Q: What does PBEsol give for a (110)-oriented surface of cubic aluminium antimonide (8.7-Å-thick slab)?
A: The ionization potential is 4.89 eV.
Experimentally, the (110) surface of AlSb (F-43m) has an ionisation energy of 5.22 eV (single crystal, (110) face, 2e+17 carriers per cm³, 300 K, p-type, photoemission threshold).

Task: estimate the LDA result for a (10-10)-oriented surface of Sc2YN3 (P-3m1) (11.3-Å-thick slab).
Answer: average DOS within approximately ±0.2 eV of the Fermi level 0.268 states/eV per atom

Q: What does PBE give for a (10-11)-oriented surface of ilmenite-type sodium metaniobate (R-3) (13.4-Å-thick slab)?
A: The E_vac − E_CBM is 2.65 eV.

Task: estimate the SevenNet-0 (machine-learned potential) result for a neutral H vacancy in PbHCl (P63/mmc) (24-atom cell, from the pure elements).
Answer: formation energy -0.53 eV

Task: estimate the PBEsol result for Al4AsSb3 (P-43m).
Answer: Δn (ne − no) 0.000

Q: What does PBEsol give for a (11-20)-oriented surface of GaScN2 (P3m1) (5.0-Å-thick slab)?
A: The nearest-neighbor distance averaged over all atoms is 1.930 Å, the film thickness measured between the outermost atomic centers is 3.471 Å and the minimum interatomic distance is 1.857 Å.

Q: What does PBEsol give for F incorporated on the O sublattice in gadolinium oxyselenide (P-3m1) (16.7% F doping)?
A: The total spin moment per cell is 41 μ_B and the maximum local spin moment is 6.691 μ_B.

Q: What does SevenNet-0 (machine-learned potential) give for a (0001)-oriented surface of Sn2Cr (P6_422) (12.4-Å-thick slab)?
A: The E_surf is 0.30 J m-2.

Task: estimate the HSE06@PBE result for the (10-10) surface of CdZrN2 (R-3m) (3.8 Å film).
Answer: ionization potential 5.08 eV

Task: estimate the PBE+D3(BJ) result for Cd incorporated on the In sublattice (next to 1 In and 3 Te) in GaIn3Te2Se2 (P3m1) (1 in every 12 substituted).
Answer: energy of substitution 0.59 eV

Task: estimate the r2SCAN result for SnSiGe2 (P-4m2).
Answer: cell volume per atom 24.8 Å3/atom

Q: What does PBE+D3 give for Bi incorporated on the Cd sublattice in ZnCdS2 (P-4m2) (-1.5% biaxial strain in the (001) plane, 1/8 doping)?
A: The maximum local spin moment is 0.165 μ_B.

Task: estimate the PW91 result for a (001)-oriented surface of WHfO4 (P2_1) (10.3-Å-thick slab).
Answer: electron work function 2.55 eV

Q: What does PBE+D3 give for a neutral Sb-on-Se antisite in Sb2Se2Te (R-3m) (35-atom cell, from the pure elements) (remark: doubtful: it includes the strain energy of another functional's geometry)?
A: The formation energy is 0.72 eV.

Task: estimate the r2SCAN result for the (001) surface of LaTiGe2 (Cmcm) (4.1 Å film) (remark: doubtful: it includes the strain energy of another functional's geometry).
Answer: E_surf 1.33 J m-2

Q: What does PBEsol give for NbTa2N3 (Amm2)?
A: The lattice parameter a is 2.868 Å, the lattice parameter b is 2.929 Å and the lattice parameter c is 15.22 Å.

Q: What does rev-vdW-DF2 give for a two-dimensional crystal of ferrous selenide (P4/nmm) (4L) (remark: doubtful)?
A: The electron work function is 4.58 eV.
Experimentally, FeSe (P4/nmm) has a work function of 5.05 eV (on the (001) face, by laser photoemission, on a cleaved crystal).

Task: estimate the WC result for a (100)-oriented surface of anti-Ruddlesden–Popper Ca4As2O (I4/mmm) (6.7-Å-thick slab).
Answer: electron work function 2.62 eV

Q: What does PBEsol give for a neutral vacancy on the O sublattice (next to 1 Al and 2 Ta) in aluminum orthotantalate (P2/c) (pure-element reservoirs, 24-atom supercell)?
A: The formation energy is 6.30 eV.

Q: What does PBE+D3(BJ) give for a two-dimensional crystal of ReMo3S8 (Pm) (1L)?
A: The nearest-neighbor distance averaged over all atoms is 2.389 Å, the thickness d from the bottommost to the topmost atom is 3.188 Å, the lattice parameter a is 3.141 Å and the lattice parameter b is 11.02 Å.

Q: What does PBE give for MnP-type platinum monogermanide?
A: The cell volume per atom is 16.8 Å3/atom.
When it is measured, the volume is 16.08 Å³/atom (diffraction).

Task: estimate the LAK result for the (11-20) surface of BeZn2S3 (P3m1) (7.3 Å film) (remark: doubtful: it includes the strain energy of another functional's geometry).
Answer: E_surf 0.49 J m-2

Q: What does PET-OMAD-S (machine-learned potential) give for a (001)-oriented surface of zabuyelite (dilithium carbonate) (11.2-Å-thick slab)?
A: The E_surf is 0.20 J m-2.

Q: What does PBEsol give for a (0001)-oriented surface of Ag2Li (P-3m1) (6.8-Å-thick slab)?
A: The electron work function is 4.30 eV.

Task: estimate the PET-OMat-S (machine-learned potential) result for a (11-20)-oriented surface of GaIn2N3 (P3m1) (6.8-Å-thick slab).
Answer: E_surf 1.24 J m-2

Task: estimate the PBEsol result for a neutral vacancy on the B sublattice (site 2 of 3) in LaB12Pb (P4/mmm) (pure-element reservoirs, 28-atom supercell).
Answer: formation energy 3.41 eV

Task: estimate the LDA result for a two-dimensional crystal of BiSbSeTe2 (R3m) (3L).
Answer: energy of cleavage 0.38 J m-2

Task: estimate the revPBE+D3(BJ) result for a (11-20)-oriented surface of B3PAsSb (P3m1) (6.8-Å-thick slab) (remark: doubtful: it includes the strain energy of another functional's geometry).
Answer: E_surf 1.77 J m-2

Q: What does rSCAN give for a two-dimensional crystal of GaIn2Al3Te3Se3 (remark: doubtful)?
A: The ionization potential is 5.75 eV.

Q: What does PBEsol give for ZnCd2MgTeSe3 (P1) (remark: doubtful)?
A: The ε(0) is 10.2.

Q: What does r2SCAN give for the (11-20) surface of CdZnSSe (R3m) (8.0 Å film)?
A: The ionization potential is 6.11 eV.

Task: estimate the SCAN result for the neutral P self-interstitial in Al3NPSb (Cm) (pure-element reservoirs, 36-atom supercell) (remark: doubtful: it includes the strain energy of another functional's geometry).
Answer: formation energy 1.21 eV